Simulation summary

Within r2SCAN, AlIr2HfCa (space group I-4m2) is found to have a quadrupole coupling size (Hf) of 906 MHz, a highest NQR line (Hf) of 194 MHz, a field gradient Vzz (Ir) of -21.3 ×10²¹ V/m², a field gradient's asymmetry (Ir) of 0.58, a quadrupole coupling size (Ir) of 421 MHz and a highest NQR line (Ir) of 222 MHz.

Valence-band holes in strontium dioxide (SrO2) (space group C2/c) was studied in HSE06 + spin-orbit coupling, where its Seebeck coefficient at 600 K (doping 1e+18 per cm³) equals 861 μV/K, its Seebeck coefficient at 600 K (doping 1e+19 per cm³) equals 663 μV/K, its Seebeck coefficient at 600 K (doping 1e+20 per cm³) equals 465 μV/K and its Seebeck coefficient at 600 K (doping 1e+21 per cm³) equals 270 μV/K.

Within GW (G0W0 from r²SCAN), KAg3Se2 (space group C2/m) is found to have a calculated band gap of 0.93 eV. Measurements on KAg3Se2 (C2/m) find a band gap of 1.0 eV (powder, UV-vis spectroscopy).

In3AuAgPtY3 (space group P-6) was studied in r2SCAN, where its field gradient Vzz (Au) equals 25.6 ×10²¹ V/m², its field gradient's asymmetry (Au) equals 0.00, its quadrupole coupling size (Au) equals 339 MHz and its highest NQR line (Au) equals 169 MHz.

Within r2SCAN, AlCuGeS4 (space group I-4) is found to have a rms displacement at 298 K (S, c) of 0.094 Å and a rms displacement at 298 K (S, perpendicular to c) of 0.093 Å.

197Au Mössbauer spectroscopy of AuCu2GeS4 (space group I-42m) was studied in r2SCAN, where its quadrupole splitting (Au) equals 0.86 mm/s, its field gradient Vzz (Au) equals 8.14 ×10²¹ V/m² and its field gradient's asymmetry (Au) equals 0.00.

Fm-3m Ag(111) on I-43m Pd16S7(110) was studied in r²SCAN+rVV10 (remark: the work of separation and contact potential missed their lab checks), where its contact potential equals -0.66 eV.

Within r²SCAN+rVV10, a P63/mmc Nb2GaC(0001)/P3221 SiO2(10-10) junction (remark: this method failed a lab check: work of separation) is found to have a work of separation of 2.86 J/m².

Within r²SCAN + spin-orbit coupling, hexagonal GST225 (space group P-3m1) (remark: The undoped crystal's own electrons and holes change the coefficient by 10 μV/K or more up to 10¹⁹ per cm³ at 300 K, up to 10²⁰ at 600 K and up to 10²⁰ at 900 K, and the second set's often at heavier doping and lower temperature too. Those values, of which some even have their sign reversed, hang on the gap, and on giving electrons and holes the same relaxation time. r2SCAN usually makes a gap too narrow) is found to have a undoped Seebeck coefficient (600 K) of 14 μV/K and a undoped Seebeck coefficient (900 K) of -9 μV/K.

HgKCs2Cl5 (space group Cmc21) was studied in r²SCAN+rVV10, where its field gradient Vzz (Hg) equals 6.87 ×10²¹ V/m² and its field gradient's asymmetry (Hg) equals 0.08.

Within r²SCAN+rVV10, 197Au Mössbauer spectroscopy of AuAgCs4Sb2 (space group C2/m) is found to have a quadrupole splitting (Au) of -5.27 mm/s, a field gradient Vzz (Au) of -49.6 ×10²¹ V/m² and a field gradient's asymmetry (Au) of 0.08.

Within r2SCAN, ScPtB4 (space group Pbam) is found to have a field gradient Vzz (Pt) of 6.01 ×10²¹ V/m² and a field gradient's asymmetry (Pt) of 0.20.

V_Cd in Zn3CdSe4 (space group Amm2) was studied in r²SCAN+rVV10 with HSE06 band edges, where its relaxation energy (electron capture at charge -1) equals 0.28 eV, its mean phonon energy (electron capture at charge -1) equals 18 meV, its lower bound on the Huang Rhys factor (electron capture at charge -1) equals 15.8, its classical barrier to nonradiative capture (electron capture at charge -1) equals 0.56 eV, its emission peak if radiative (electron capture at charge -1) equals 0.80 eV and its emission width at 300 K (electron capture at charge -1) equals 0.29 eV.

Within r2SCAN, Ga2In2Pt3 (space group C2/m) is found to have a daylight through a 10 nm film of 33 %.

rhombohedral lanthanum oxide fluoride was studied in GW (G0W0 from r²SCAN), where its calculated band gap equals 6.56 eV.

Within r2SCAN, 197Au Mössbauer spectroscopy of Zn4AuRh3 (space group Pmmm) is found to have a quadrupole splitting (Au) of 2.35 mm/s, a field gradient Vzz (Au) of 21.9 ×10²¹ V/m² and a field gradient's asymmetry (Au) of 0.27.